GaAl3N4 (Pm), +3.6% shear strain between [100] and [010] by HSE06+D3(BJ)-ATM → computed lowest direct bandgap 4.816 eV [observed: Al0.75Ga0.25N (alloy, wurtzite, P63mc): band gap = 5.25 eV (film, 300 K, deep-UV photoluminescence)]
rhombohedral AlGa2ScO6 (No. 146), under biaxial strain of -3% in the (0001) plane by LDA → computed lowest direct bandgap 4.032 eV